Calculations on NaSr2OsS6 in Fm-3m (at p = 6 GPa) with PBEsol yield a volume of 20.2 Å³/atom.
With MACE-MPA-0 (machine-learned potential), we obtain for Mg3HgO4 in Cm (remark: without LO-TO splitting) a highest zone-center phonon of 574 cm-1.
With r2SCAN, we obtain for Mo2Al in I4/mmm a density of states within about 0.2 eV of the Fermi level of 0.774 states/eV per atom and a mean Fermi velocity of 3.552 10⁵ m/s.
Calculations on MnCo7 in P4/mmm (+1% (001) biaxial strain) with PBEsol yield a volume of 10.8 Å³/atom.
Calculations on In2CS in R3m (+1% biaxial strain in the (0001) plane) with PBEsol yield an energy relative to the unstrained cell of 2.123 meV/atom and a mean in-plane stress, positive in tension of 1.721 GPa.
Calculations on PbSi3C2Ge2 in P3m1 with LDA yield a density of states within about 0.4 eV of the Fermi level of 0.245 states/eV per atom.
Calculations on GeBiSb3S7 in P3m1 with LDA yield an electron effective mass of 0.20 m_e.
With PBE+D3(BJ), we obtain for MoSeTe in P-6m2 a hole mass (harmonic mean over directions) of 0.782 m_e.
With PBE, we obtain for ordered Si0.5Sn0.5 in Fm-3m (remark: doubtful: it includes the strain energy of another functional's geometry) an energy relative to the Pmma structure of -72.62 meV/atom.
Calculations on WSnO4 in P4/mmm (+2.4% (110) biaxial strain) with PET-OMAD-S (machine-learned potential) yield a volume of 10.9 Å³/atom. In experiments on unstrained WSnO4 (Pnna), the volume is 13.65 Å³/atom (diffraction).
Calculations on Ba3GdInS6 in R-3c with PBE+U yield a largest spin moment on one atom of 6.870 μB.
Calculations on HfO2 (hafnia) in P4_2/nmc with r2SCAN yield an energy relative to the P21/c structure of 48.00 meV/atom.